Computed values

Measurements on Br6Cs2Pt (Fm-3m) find an optical gap of 1.88 eV (powder). We ran HSEsol on vacancy-ordered double perovskite Br6Cs2Pt and found that its calculated smallest direct band-gap energy Eg,dir is 2.45 eV, its calculated Eg^SOC is 2.37 eV, its ρ_calc is 5.16 g cm⁻³ and its ΔE vs. competing phases is -132 meV per atom.

We ran DFT (r2SCAN) on Co2Fe5Si (No. 225) and found that its atomic volume is 11 Å³/atom.

When TiMoBe4 (F-43m) is calculated with DFT (r2SCAN), the atomic volume is 11 Å³/atom.

We ran DFT (r2SCAN) on VClF2 (Pnma) and found that its net spin moment is 0.0 μ_B/atom.

When La6NiSn2 (No. 71) is calculated with DFT (r2SCAN), the enthalpy of formation is -0.5 eV/atom.

When KAg2P3 (C2/c) is calculated with r²SCAN+rVV10, the enthalpy of formation is -0.2 eV/atom.

We ran DFT (r2SCAN) on Fe2Ir (No. 129) and found that its enthalpy of formation is -0.2 eV/atom.

When CuCrO(PO4) (C2/c) is calculated with PBE+U, the atomic volume is 11 Å³/atom.